beta-NaFeO2-type zinc germanium nitride, on the r2SCAN structure by LC-ωPBE -> calculated least direct gap 8.58 eV [expt.: band gap 3.4 eV (photoluminescence)]
tetragonal lanthanum oxychloride (space group P4/nmm, No. 129), on the r2SCAN structure by LC-ωPBE -> calculated least direct gap 10.99 eV
monoclinic hafnium oxide (space group P2_1/c, No. 14), on the r2SCAN structure by r2SCAN0 -> calculated least direct gap 6.88 eV [expt.: smallest direct gap 5.61 eV (monoclinic, powder, 300 K, diffuse reflectance)]
bismuth tellurochloride (space group P6_3mc, No. 186), on the r2SCAN+rVV10 structure by mTASK -> calculated least direct gap 2.34 eV [expt.: band gap 0.77 eV (an absorption edge that doping may raise slightly, at 5 K, by infrared transmission, on thin flakes)]
cobalt triphosphide (space group Im-3, No. 204), on the r2SCAN structure by HSE -> calculated least direct gap 0.57 eV
Tl2TeI6 (space group P2_1/c, No. 14) by B3LYP (remark: it relaxed far from the starting structure) -> calculated least direct gap 2.92 eV [expt.: optical gap 1.47 eV (optical)]
vacancy-ordered double perovskite Cs2SnBr6 (space group Fm-3m), on the r2SCAN+rVV10 structure by CAM-B3LYP -> calculated least direct gap 5.03 eV
Rb3Ti3O(PO4)3(P2O7) (space group Pca2_1, No. 29) by B3LYP -> calculated least direct gap 4.57 eV [expt.: band gap 3.54 eV (orthorhombic, UV-Vis diffuse reflectance)]